Ge3Si3N8 (P-6) / LAK (remark: doubtful) / hole mass (harmonic mean over directions) 6.155 m_e
C1 Ge1 Sn2 (#160) / LDA / volume 21.8 Å³ per atom
Fe2 Mn1 Pt1 (#156) / SevenNet-0 (machine-learned potential) / lowest optical phonon at the zone centre (negative if imaginary) 45.22 cm⁻¹
Co1 Mn2 Ni12 Pd1 (#139) / WC / density of states within about 0.4 eV of the Fermi level 1.288 states/eV per atom / spin polarisation near the Fermi level -31.84 % / largest spin moment on one atom 3.078 μB
Fe1 O5 V2 (#63) / PBE+U / lattice constant a 3.838 Å / lattice constant b 9.711 Å / lattice constant c 10.17 Å
Ir1 Nb1 Ru2 (#225) / PBE / calculated band gap 0.00 eV
zinc telluride (ZnTe) (#216) / PBE+D3(BJ) / volume 27.9 Å³ per atom; vs experimental value: volume = 28.08 Å³/atom (diffraction)
CdZn3Se4 (P-43m) / r2SCAN0 / calculated smallest direct gap 3.173 eV; vs experimental value: CdZn3Se4 (alloy, F-43m): band gap = 2.46 eV (film, 15 K, photoluminescence)
Bi2InSbTe6 (R3m), -1.2% biaxial strain in the (0001) plane / PBE+D3(BJ) (remark: doubtful) / density of states within about 0.2 eV of the Fermi level 0.073 states/eV per atom
Al1 Ga1 Sb2 (#156), +1.5% uniaxial strain along [1-100] / PET-OMat-S+D3(BJ) (machine-learned potential) / volume 29.2 Å³ per atom
Li4 O8 Se1 Te1 (#38), -3% biaxial strain in the (001) plane / PBEsol / electron effective mass 0.67 electron masses
β′-AgZn (#221) / MS2 / density of states within about 0.2 eV of the Fermi level 0.243 states/eV per atom / mean Fermi velocity 14.08 10⁵ m/s
As1 Ga2 P1 (#166) / PBE+SOC / density of states within about 0.2 eV of the Fermi level 0.447 states/eV per atom / mean Fermi velocity 8.171 10⁵ m/s
Ge5 Si7 (#156) / HSE06 / calculated band gap 1.10 eV
GaB4N5 (R3m), +1% biaxial strain in the (10-10) plane / PBEsol / electron effective mass 0.48 electron masses
C1 Mo1 N2 Zr2 (#156) / LAK / density of states within about 0.2 eV of the Fermi level 0.384 states/eV per atom